First-principles data

Calculations on VDy$_2$O$_5$ [Pnma] with r²SCAN+U yield a volume per atom of 13.2 Å³/atom.

Calculations on NaPtGaO4 [Imma] with DD-r²SCANH with spin-orbit coupling yield an energy by which the lowest direct gap exceeds the band gap with the DD-r2SCANH functional of 0.14 eV.

Calculations on BaK2SnTe4 [I-42m, No. 121] with HSE yield a theoretical band gap of 1.57 eV.

Calculations on TbFeO$_3$ (terbium orthoferrite) [R$\bar{3}$] with r²SCAN+U (remark: 4f moments left out) yield a magnetization M of 0.00 μB/atom.

With r²SCAN+rVV10 with independent particles and HSE06's gap, at long wavelengths, we obtain for Ga$_2$SiTe [I$\bar{4}$2d] a Δn(ω→0) in the IPA of 0.033 and a long-wavelength refractive index (IPA) of 3.38.

Calculations on tetragonal PbTiO3 [P4mm] with r²SCANh yield a volume per atom of 13.2 Å³/atom. When it is measured, the volume is 12.67 Å³/atom (158 K, diffraction).

Calculations on CaAl$_2$O$_4$ (calcium monoaluminate) [P2$_1$/m] with r²SCAN+rVV10 yield a density of 3.66 g cm⁻³, an E$_{compound}$ − E$_{competing}$ phases of -17 meV atom⁻¹ and a cohesive energy (E$_{coh}$) of 6.40 eV/atom. In the lab, CaAl2O4 (P21/c) shows a density of 2.98 g/cm³ (printed as relative density).

With HSE, we obtain for SnInCuS$_4$ [Imma] a theoretical band gap of 1.32 eV. As measured, SnInCuS4 (alloy, Fd-3m) has a band gap of 1.58 eV (80 K, photoluminescence).